NaSb4I12Br7Cl24 [P1] by rev-vdW-DF2 => ΔEf -0.5 eV atom⁻¹
TiVO3 [R-3] by r2SCAN meta-GGA => max. atomic moment 1.86 Bohr magnetons, Js 0.00 T, E(lowest non-FM order) − E(FM) -286 meV per magnetic atom
Fe4AlSb2 [I4/mcm] by r2SCAN meta-GGA => max. atomic moment 2.58 Bohr magnetons, Js 1.00 T, magnitude of the spin polarisation P at the Fermi energy 60 %, E(lowest non-FM order) − E(FM) 41 meV per magnetic atom
Hf12InPbGe4C6 [P-6] by r2SCAN meta-GGA => ΔEf -0.8 eV atom⁻¹
CoNi9 [Cmcm], (010) slab by r2SCAN meta-GGA => adsorption energy of intact H2O (r²SCAN) -0.53 eV
Mg2PdTe2 [I-42d], neutral Mg vacancy defect (VMg), Mg-rich chemical potentials by r²SCAN+rVV10 => E_form 1.6 eV
MgCrO4 [C2/m], (110) slab, nonmagnetic calculation by r²SCAN+rVV10 => E_vac − E_VBM 7.2 eV
Ir8Zn4GaSi3 [P4/mmm] by r2SCAN meta-GGA => bulk modulus B0 239 GPa
Ba3O2(O2) [P63/mmc] by r2SCAN meta-GGA => density 4.89 g/cc, cohesive energy 4.89 eV atom⁻¹
CsB2C4N [Amm2] by r2SCAN meta-GGA => density 3.04 g/cc, energy relative to competing phases 35 meV/atom, cohesive energy 6.48 eV atom⁻¹, total density of states (TDOS) at EF 0.02 per eV per atom
KTi2S4 [P21/m] by r2SCAN meta-GGA (remark: the magnetic order is undecided) => net magnetic moment μ 0.1 μB/atom
NiScO3 [P21/c], (11-2) slab by r2SCAN meta-GGA => work function φ 6.1 eV
olivine-type LiScSiO4 by r2SCAN meta-GGA => net magnetic moment μ 0.0 μB/atom
MgNiIr5CdB2 [P2/m] by r2SCAN meta-GGA => shear modulus 108 GPa, tensile modulus 283 GPa
Ga2S3 [P-31m] by rev-vdW-DF2 => net magnetic moment μ 0.0 μB/atom
Zn7Ge(SH)8Cl8 [P1] by r2SCAN meta-GGA => shear modulus 6 GPa, tensile modulus 15 GPa
C16 Zr2Ni [I4/mcm] by r2SCAN meta-GGA => ΔEf -0.3 eV atom⁻¹; vs expt.: formation enthalpy -93.61 kJ/mol, or -0.3234 eV/atom (298 K, direct synthesis calorimetry)
CrTa16Mo7O48 [Cm] by r²SCAN+U => ΔEf -2.7 eV atom⁻¹
Li7Ag32AuF40 [P1] by r2SCAN meta-GGA => net magnetic moment μ 0.0 μB/atom
V3S4 [C2/m], (001) slab by RPBE => DFT (RPBE) adsorption energy for N* -0.55 eV
GaPO4 [P21/c], nonmagnetic calculation by r²SCAN+rVV10 => calculated minimum direct energy gap 5.05 eV; vs expt.: GaPO4 (P3121): band gap 7.1 eV
BaAlAsO [Cmcm] by r2SCAN meta-GGA => volume per atom 21 Å^3/atom
KPd4As2 [R-3m] by r2SCAN meta-GGA => volume per atom 20 Å^3/atom
SrZnO2 [P4/mmm] by r2SCAN meta-GGA => bulk modulus B0 113 GPa